Calculated properties

formula & space group & case & method & remark & result & measured \\
\hline
Na$_{4}$CrO$_{4}$ & P$\bar{1}$, no. 2 & - & PBE+U & - & formation energy -1.91 eV per atom & - \\
CoNi3Si8 & Cmmm & +1.5% uniaxial strain along [010] & PET-MAD-S 1.6 (machine-learned potential) & - & energy relative to the unstrained cell 1.532 meV/atom; uniaxial stress, positive in tension 2.576 GPa & - \\
gamma-dinickel orthosilicate & - & ferromagnetic & hybrid DFT (HSE06) & - & calculated band gap 4.51 eV & - \\
Fe$_{5}$Si$_{3}$ & P6$_{3}$/mcm, no. 193 & -1.2% equibiaxial strain in (0001) & DFT (r2SCAN) & - & net magnetic moment 1.08 μB per atom & unstrained Fe5Si3 (D8_8 (Mn5Si3 type), P63/mcm): saturation moment per atom 0.606 μB (0 K) \\
MnPtO$_{3}$ & R$\bar{3}$, no. 148 & - & PBE+U & - & formation energy -1.41 eV per atom & - \\
Au3In & Pmmn & - & DFT (r2SCAN) & - & calculated band gap 0.00 eV & - \\
BNT (NaBiTi$_{2}$O$_{6}$) & P4mm, no. 99 & pressure: 2 GPa & DFT (LDA) & doubtful & mean electron effective mass 0.75 electron masses & - \\
orthorhombic perovskite barium metatitanate & - & +2.4% equibiaxial strain in (001) & PET-MAD-S 1.6 (machine-learned potential) & - & volume 13.5 Å³ per atom & unstrained BaTiO3 (Amm2): volume 12.87 Å³/atom (diffraction) \\
WGeO$_{4}$ & R$\bar{3}$m, no. 166 & - & DFT-PBEsol & - & volume 28.1 Å³ per atom & - \\
In3PAsSb & Imm2 & +0.75% biaxial strain in the (001) plane & DFT-PBE & - & volume 30.6 Å³ per atom & - \\
NbSiC$_{2}$ & R3m, no. 160 & - & DFT-PBEsol & - & formation energy 0.12 eV per atom & - \\
SrCuO$_{2}$ & Cmcm, no. 63 & -1.5% equibiaxial strain in (001) & PBE+D3(BJ) & - & density of states within about 0.2 eV of the Fermi level 0.176 states/eV per atom & - \\
In$_{4}$Sb$_{3}$P & P$\bar{4}$3m, no. 215 & +0.75% [110] uniaxial strain & DFT (LDA) & - & volume 31.2 Å³ per atom & - \\
WMoS$_{2}$Te$_{2}$ & P$\bar{6}$m2, no. 187 & pressure: 4 GPa & r2SCAN+rVV10 & without LO-TO splitting & highest zone-center phonon frequency 416 cm⁻¹ & - \\
LiTiPO$_{5}$ & Pnma, no. 62 & - & r2SCAN+D3(BJ)-ATM & doubtful: it includes the strain energy of another functional's geometry & formation energy -2.86 eV per atom & - \\
HfWTi2Si4 & Pm & +3% biaxial strain in the (001) plane & DFT-PBEsol & - & volume 15.3 Å³ per atom & - \\